First-principles data

Compound & Space group & Case & Method & Remark & Result & observed \\
\hline
tetragonal CoLaPb & P4/nmm & - & PBEsol+SOC & - & density of electronic states g(E) within roughly 0.2 eV on either side of the Fermi level 1.003 states/eV per atom; maximum spin magnetic moment on a single atom 0.882 μB; maximum magnitude of the site-projected orbital moment 0.090 μB & - \\
trigonal Se$_4$TaTe$_2$W$_2$ & P3m1 & - & r²SCAN+rVV10 & - & density of electronic states g(E) within roughly 0.2 eV on either side of the Fermi level 0.522 states/eV per atom & - \\
rhombohedral zinc silicon nitride & R$\bar{3}$m & - & WC & - & density of electronic states g(E) within roughly 0.2 eV on either side of the Fermi level 0.192 states/eV per atom; mean magnitude of the group velocity on the Fermi surface 2.492 10⁵ m/s & - \\
orthorhombic Ag$_3$NiPt$_3$Sn & Amm2 & - & PBEsol & - & density of electronic states g(E) within roughly 0.2 eV on either side of the Fermi level 0.535 states/eV per atom & - \\
HfTiV2N4 & Pmm2 & -0.8% uniaxial strain along [001] & TPSS & - & density of electronic states g(E) within roughly 0.2 eV on either side of the Fermi level 0.608 states/eV per atom & - \\
orthorhombic CuSe$_2$Sr & Cmcm & under biaxial strain of +1.2% in the (001) plane & r²SCAN & - & density of electronic states g(E) within roughly 0.2 eV on either side of the Fermi level 0.138 states/eV per atom; total energy per atom referenced to zero strain 1.954 meV per atom; average of the two in-plane principal stresses (tension taken as positive) 1.033 GPa & - \\
orthorhombic ordered Ba$_{0.5}$Sr$_{0.5}$RuO$_3$ & Imm2 & +1.5% uniaxial deformation along [001] & r²SCAN & - & density of electronic states g(E) within roughly 0.2 eV on either side of the Fermi level 0.253 states/eV per atom; spin polarization near the Fermi level -82.59 %; maximum spin magnetic moment on a single atom 1.413 μB; total energy per atom referenced to zero strain 1.825 meV per atom; axial stress under uniaxial loading (tensile positive) 3.308 GPa & - \\
Fe2CoAl2Ga2 & Fmmm & -3% biaxial strain in the (001) plane & HSE06 & - & density of electronic states g(E) within roughly 0.2 eV on either side of the Fermi level 0.171 states/eV per atom & - \\
Zr3AlO & Cmcm & +0.5% biaxial strain in the (001) plane & PBEsol & - & density of electronic states g(E) within roughly 0.2 eV on either side of the Fermi level 0.567 states/eV per atom; total energy per atom referenced to zero strain 0.634 meV per atom; average of the two in-plane principal stresses (tension taken as positive) 1.264 GPa & - \\
hexagonal AuCeGe & P6$_3$mc & under biaxial strain of -1.6% in the (11$\bar{2}$0) plane & PBEsol & doubtful: the average over energy may be far from the value at the Fermi level itself, and can even change the other way & density of electronic states g(E) within roughly 0.2 eV on either side of the Fermi level 2.644 states/eV per atom & - \\
orthorhombic AsH$_6$Rb & Pmmm & under 2.5 GPa & rVV10 & - & density of electronic states g(E) within roughly 0.2 eV on either side of the Fermi level 0.088 states/eV per atom & - \\
cubic F$_6$KRuTl & F$\bar{4}$3m & - & LDA & doubtful: the average over energy may be far from the value at the Fermi level itself, and can even change the other way & density of electronic states g(E) within roughly 0.2 eV on either side of the Fermi level 0.856 states/eV per atom & - \\
hexagonal rhenium ditelluride & P6$_3$/mmc & - & LDA & - & density of electronic states g(E) within roughly 0.2 eV on either side of the Fermi level 0.916 states/eV per atom & - \\
tetragonal ordered Pt$_2$CuIn$_{0.5}$Ga$_{0.5}$ & I4/mmm & - & rev-vdW-DF2 & - & density of electronic states g(E) within roughly 0.2 eV on either side of the Fermi level 0.237 states/eV per atom & - \\
tetragonal ordered In$_{0.6}$Ga$_{0.4}$Bi & P4/mmm & - & PBEsol & doubtful & density of electronic states g(E) within roughly 0.2 eV on either side of the Fermi level 0.517 states/eV per atom & - \\
orthorhombic Cu$_3$GaS$_6$ & Cmmm & - & PBEsol & - & density of electronic states g(E) within roughly 0.2 eV on either side of the Fermi level 0.588 states/eV per atom & - \\
Pt3Ag7 & C2/m & - & HSE06 & - & density of electronic states g(E) within roughly 0.2 eV on either side of the Fermi level 0.246 states/eV per atom & - \\
hexagonal C$_2$MnW & P6$_3$/mmc & - & r²SCAN & doubtful: a missing or small moment may come from starting with too little spin, or none & density of electronic states g(E) within roughly 0.2 eV on either side of the Fermi level 0.448 states/eV per atom; G$_{VRH}$ 277.4 GPa; modulus of elasticity (Hill average) 665.8 GPa; elastic stiffness constant C$_{11}$ 682.5 GPa; elastic stiffness constant C$_{12}$ 168.2 GPa; elastic stiffness constant C$_{13}$ 194.9 GPa & - \\
LuPb & I41/amd & on the lattice of UPb & LDA (VWN) & - & density of electronic states g(E) within roughly 0.2 eV on either side of the Fermi level 0.405 states/eV per atom; mean magnitude of the group velocity on the Fermi surface 4.786 10⁵ m/s & - \\
tetragonal GePtTi & P4/nmm & - & rMS-RPBEl & - & density of electronic states g(E) within roughly 0.2 eV on either side of the Fermi level 0.278 states/eV per atom & - \\
tetragonal AsCoFe & P4/nmm & - & r²SCAN & - & density of electronic states g(E) within roughly 0.2 eV on either side of the Fermi level 0.711 states/eV per atom; spin polarization near the Fermi level -48.41 %; maximum spin magnetic moment on a single atom 2.670 μB & - \\
orthorhombic AuIn & Pnma & uniaxially strained by +3.6% along [100], zero transverse strain & rev-vdW-DF2 & - & density of electronic states g(E) within roughly 0.2 eV on either side of the Fermi level 0.322 states/eV per atom & - \\
Ba3CaLa2N4 & Pm & at 6 GPa & r²SCAN & - & density of electronic states g(E) within roughly 0.2 eV on either side of the Fermi level 0.273 states/eV per atom & - \\
orthorhombic CoPd & Pmma & under biaxial strain of +3% in the (001) plane & rMS-RPBEl & - & density of electronic states g(E) within roughly 0.2 eV on either side of the Fermi level 0.788 states/eV per atom; mean magnitude of the group velocity on the Fermi surface 3.357 10⁵ m/s; spin polarization near the Fermi level -64.34 %; maximum spin magnetic moment on a single atom 2.100 μB & unstrained Co0.5Pd0.5 (alloy, Fm-3m): ordered moment 1.97 μB (for Co, magnetic diffuse neutron scattering) \\
hexagonal Ba$_5$Mg & P$\bar{6}$2m & - & HISS & - & density of electronic states g(E) within roughly 0.2 eV on either side of the Fermi level 1.060 states/eV per atom; G$_{VRH}$ 2.61 GPa; modulus of elasticity (Hill average) 7.12 GPa; relative energy vs. the C2/m polymorph 61.73 meV per atom; polycrystalline Poisson's ratio ν (Hill average) 0.361 & - \\
TaPd7 & Fm-3m & - & PBEsol & - & density of electronic states g(E) within roughly 0.2 eV on either side of the Fermi level 0.840 states/eV per atom & - \\
orthorhombic Co$_5$Ge & Cmmm & - & BEEF-vdW & - & density of electronic states g(E) within roughly 0.2 eV on either side of the Fermi level 1.248 states/eV per atom; spin polarization near the Fermi level -67.75 %; maximum spin magnetic moment on a single atom 1.531 μB & - \\
Mg2IrCuO6 & R3 & - & optPBE-vdW & - & density of electronic states g(E) within roughly 0.2 eV on either side of the Fermi level 0.679 states/eV per atom & - \\
Ag2MoBr6 & R-3 & - & vdW-DF-C09 & - & density of electronic states g(E) within roughly 0.2 eV on either side of the Fermi level 0.528 states/eV per atom; spin polarization near the Fermi level 99.58 %; maximum spin magnetic moment on a single atom 1.813 μB & - \\
monoclinic C$_3$Ge$_3$Si$_4$ & Cm & under 12 GPa & r²SCAN+rVV10 & doubtful: the k-mesh, or the interpolation on it, may be too coarse & density of electronic states g(E) within roughly 0.2 eV on either side of the Fermi level 0.117 states/eV per atom & - \\
tetragonal Cu$_2$Si$_2$U & P4/nmm & - & PBEsol+SOC & - & density of electronic states g(E) within roughly 0.2 eV on either side of the Fermi level 1.462 states/eV per atom; maximum spin magnetic moment on a single atom 1.632 μB; maximum magnitude of the site-projected orbital moment 2.348 μB & Cu2Si2U (I4/mmm): ordered moment 2 μB (for U, neutron powder diffraction) \\
2H-tantalum(IV) sulfide & - & +1% (0001) biaxial strain, out-of-plane dimension fixed & rVV10 & - & density of electronic states g(E) within roughly 0.2 eV on either side of the Fermi level 0.860 states/eV per atom; total energy per atom referenced to zero strain 3.267 meV per atom; average of the two in-plane principal stresses (tension taken as positive) 2.445 GPa & - \\